crystal; symmetry; system; lab value; theory; volume [Å³ per atom]
tsumoite (bismuth monotelluride); -; -; volume 33.94 Å³/atom (diffraction); PET-MAD-S 1.6+D3(BJ) (machine-learned potential); 34.8
Ga3As2Sb; Imm2; -; -; PET-OMat-S (machine-learned potential); 25.8
orthorhombic Ir1 Si1 Zr1; Pnma, no. 62; -; -; PET-OMAD-S (machine-learned potential); 15.8
monoclinic Li2ZrO3; C2/c; +3% biaxial strain in the (001) plane; -; rigid-ion Morse (force field); 10.5
cubic Fe2 Ga1 Ir1; Fm-3m, no. 225; -; -; SevenNet-l3i5 (machine-learned potential); 13.6
monoclinic ordered TiSi₀.₇₅Ge₀.₂₅; P2/m, no. 10; -; -; PET-MAD-S 1.6 (machine-learned potential); 14.9
cubic vanadium metal (V); Im-3m, no. 229; -; volume 13.88 Å³/atom (diffraction); DFT-PBE; 13.5
monoclinic Al1 B3 N2 P2; Cm, no. 8; -; -; rev-vdW-DF2; 10.1
trigonal Ga1 In2 P3; P3m1, no. 156; -; -; PET-MAD-S 1.6 (machine-learned potential); 23.9
monoclinic ordered HgSe₀.₂Te₀.₈; Cm, no. 8; -; -; Stillinger-Weber (force field); 32.5
orthorhombic ordered Sn₁.₅Ge₁.₅Pb₂; Imm2, no. 44; -; -; DFT-PBE; 35.4
trigonal Si5 Sn1; P3m1, no. 156; -; -; GFN1-xTB (tight binding); 23.4
GeSi4C5; Imm2; at 4 GPa; -; DFT-PBEsol; 10.5
trigonal S1 Se3 Sn1 Zr1; P3m1, no. 156; +1.2% biaxial strain in the (0001) plane; -; r2SCAN+rVV10; 25.8
SnGeO4; Cmmm; -; -; rigid-ion Morse (force field); 10.6
AgSbPCl; Amm2; -; -; DFT (LDA); 20.6
cubic As1 Ga4 N3; P-43m, no. 215; -; -; PBEsol+D3; 14.0
monoclinic Ru6 Ta5 Ti1; P2/m, no. 10; at 3 GPa; -; DFT-r2SCAN; 15.4
trigonal ordered Ga₀.₅Al₀.₅N; P3m1, no. 156; -; -; r2SCAN+rVV10; 10.9
BaMnSb2; I4/mmm; +1.2% biaxial strain in the (100) plane; unstrained BaMnSb2 (I4/mmm): volume 31.22 Å³/atom (diffraction); DFT-PBEsol; 29.2
cubic manganese gallium nitride (Mn₃GaN); Pm-3m, no. 221; -; volume 11.85 Å³/atom (diffraction); DFT (LDA); 10.1
tetragonal Al1 Cu1; P4/mmm, no. 123; -; Al1 Cu1 (C2/m): volume 14.03 Å³/atom (diffraction); DFT (LDA); 12.6
cubic Hf1 Zn1; Pm-3m, no. 221; -; -; DFT (LDA); 16.7
monoclinic ordered Hf₀.₂Zr₀.₄Ti₀.₄N; C2/m, no. 12; -1% biaxial strain in the (001) plane; -; SevenNet-0 (machine-learned potential); 11.1
alpha-GeTe; R3m; -0.8% biaxial strain in the (11-20) plane; unstrained GeTe (Fm-3m): volume 27.16 Å³/atom (diffraction); DFT-PBEsol; 25.9
Ag5AsBr2; R-3m; at 1.5 GPa; -; PET-OMAD-S (machine-learned potential); 21.4
C54 titanium disilicide; Fddd, no. 70; at 6 GPa; TiSi2 (Fddd) at ambient pressure: volume 14.14 Å³/atom (diffraction); DFT-PBEsol; 13.3
monoclinic ordered Mg₀.₅Zn₀.₅CuO₂; Pm, no. 6; -; -; DFT-PBEsol; 11.5
hexagonal diamond elemental silicon; P6₃/mmc, no. 194; +1.2% biaxial strain in the (0001) plane; unstrained Si (Fd-3m): volume 20.02 Å³/atom (298 K, diffraction); DFT-r2SCAN; 20.6
monoclinic Fe2 Na3 O6 Sb1; C2/m, no. 12; -; volume 11.28 Å³/atom (298 K, diffraction); PBE+U; 11.9
trigonal dipraseodymium trioxide (Pr₂O₃); P-3m1, no. 164; -0.5% uniaxial strain along [0001]; unstrained Pr2O3 (P321): volume 15.40 Å³/atom (diffraction); SevenNet-0 (machine-learned potential); 16.1
cubic As1 Mn1 Pt1; F-43m, no. 216; spins alternating (111) planes; -; DFT-PBEsol; 17.4